{"compound": "LaGd2Al4", "space_group": "No. 71", "method": "the Hubbard-I limit (on PBEsol, with multiplets scaled to measurement)", "f ion's valence in the Hubbard-I limit": 3, "energy to bring an electron from the filled bands into the f shell, in the Hubbard-I limit [eV]": 4.4}
{"compound": "molybdenite (MoS2)", "space_group": "No. 194", "method": "r²SCAN+D4", "Fröhlich coupling α of the holes": 0.010, "binding of the holes' large polaron [meV]": 0.500, "static permittivity behind the polarons": 11.7, "mean energy of the longitudinal polar phonons [meV]": 50}
{"compound": "Na2CeO3", "space_group": "C2/m", "method": "r2SCAN", "density [g/cm³]": 4.55, "energy above competing phases [meV/atom]": -75, "cohesive energy [eV/atom]": 5.11}
{"compound": "Sr2AlNbO6", "space_group": "No. 225", "system": "neutral O vacancy (V_O), under oxygen-rich conditions", "method": "PBEsol", "formation energy [eV]": 6.46}
{"compound": "CaCuN", "space_group": "No. 131", "method": "r²SCAN+rVV10", "volume [Å³/atom]": 15.0}
{"compound": "BaSi2O5", "space_group": "No. 31", "method": "r2SCAN", "formation energy [eV/atom]": -3.17, "experiment": "BaSi2O5 (Pnma): formation enthalpy = -609 kcal/mol, or -3.301 eV/atom (298 K)"}
{"compound": "2H-AlN layer (5 µm, 3e16 cm⁻³ doping)", "method": "PBEsol", "energy above the binaries [meV per atom]": 0.0}
{"compound": "Cs3Li2Y5O10", "space_group": "No. 156", "method": "r2SCAN", "net magnetic moment [μB/atom]": 0.00}
{"compound": "TbTh2Al6", "space_group": "Cmmm", "method": "r2SCAN", "volume [Å³/atom]": 23.1}
{"compound": "AcSBr", "space_group": "No. 61", "method": "r²SCAN+rVV10", "density [g/cm³]": 5.84, "energy above competing phases [meV/atom]": 2, "cohesive energy [eV/atom]": 5.29}
{"compound": "10^17.9 cm⁻³ Li-doped CuI from growth at 100 °C and anion share 0.75", "method": "VASP (PBEsol with hybrid band edges)", "log10 of the holes per cm³": 18.15, "acceptor level [eV]": 0.150, "log10 of the compensating charge per cm³": 14.51}
{"compound": "TiN on 2.1 nm HfO2 and 0.7 nm SiO2, cap plane with 2 Al, oxygen plane with 3 vacant, contact plane with 4 vacant", "method": "Our DFT code (PBE)", "threshold voltage [V]": 0.548, "log10 of the gate leakage [A/cm²]": -6.68, "channel charge [10¹²/cm²]": 2.00, "effective work function [eV]": 4.76, "work of separation [J/m²]": 7.15}